DFT results

compound; symmetry; system; theory; remark; calculated Eg [eV]; lab value
MgCdZn2S4; No. 111; +2% biaxial strain in the (001) plane, other dimensions held; r²SCAN; -; 2.42; -
K2AgRhH6; No. 164; -; WC; -; 2.06; -
Sr2MnCdO2Se2; No. 8; on the lattice of Sr2MnZnO2Se2; HSEsol; -; 2.69; -
Hf2N2O; I4/mmm; -; HSE; -; 3.02; -
YScIn2N4; R-3m; at 10 GPa; r²SCAN; -; 2.40; -
FeCd2Ag; No. 123; +2% biaxial strain in the (001) plane; PBEsol+SOC; -; 0.00; -
TaCu3; No. 221; on the lattice of TaCo3; r²SCAN; -; 0.00; -
Ag2InGaS4; No. 121; -; DFT-LDA; -; 0.35; -
BiSbSe3; No. 31; -; optB88-vdW; -; 0.73; -
HZO (HfZrO4); No. 88; -; sX-LDA; -; 5.74; -
WMoVCrC2; P4mm; on the lattice of NbMoVCrC2; HSEsol; -; 0.00; -
Ga3Al2P4Sb; No. 160; -; DFT-LDA; -; 0.00; -
Sr4Ti3O10; I4/mmm; +0.8% biaxial strain in the (110) plane; HSE; -; 3.27; Sr4Ti3O10 (I4/mmm): band gap 3.39 eV (film, 49.3 nm, in the basal plane, ellipsometry and reflectivity)
Sn3Cu2In; P-6m2; on the lattice of Ag3Cu2In; mBEEF; -; 0.00; -
Cu2HgSiS4; I-42m; -; GGA-PBEsol; -; 0.50; -
VCrO2; No. 166; -; r²SCAN; "not the ground state; doubtful: it relaxed to a cell whose proportions differ from the given one's by over 8%"; 0.00; -
Ga2AlBSb4; P-42m; -; HSE; -; 0.57; -
Sn4GeSi3; R3m; +6.75% shear strain between [1-100] and [0001]; GGA-PBEsol; -; 0.00; -
HgInPS; No. 160; -; QSGW; -; 1.10; -
lanthanum scandate (LaScO3); No. 187; on the lattice of LaYO3; HSE; -; 2.89; unstrained LaScO3 (Pnma): band gap 6.0 eV (onset of optical conductivity)
PbSi3Ge4; P3m1; -; PBEsol+SOC; -; 0.00; -
TiAl3; Pm-3m; on the lattice of TiRu3; HISS+SOC; -; 0.00; unstrained TiAl3 (phase not stated): band gap 0 eV (metallic, no gap)
calcium metagermanate perovskite; No. 62; -; HSE; -; 3.92; -
Hf2TiS5Se; No. 8; +4.5% uniaxial strain along [100], other dimensions held; r²SCAN; -; 0.71; -
MgTi2Rh3; P4/mmm; -; r2SCAN+rVV10; -; 0.00; -
Mg5CdPt4Au2; No. 139; at 15 GPa; HSEsol; -; 0.00; -
dolomite CaMgC2O6; R-3; -; DFT-LDA; -; 4.97; -
LuO2; C2/m; -; CAM-B3LYP; -; 9.12; -
Rb2YGaBr6; No. 148; on the lattice of Rb2ScGaBr6; HSE; -; 3.96; -
MnNiPdO6; No. 149; -; r2SCAN+rVV10; doubtful; 1.01; -
AlSeI; C2/m; -; DD-r2SCANH; -; 3.85; -
TiSnO4; No. 141; -; HSE; -; 4.60; -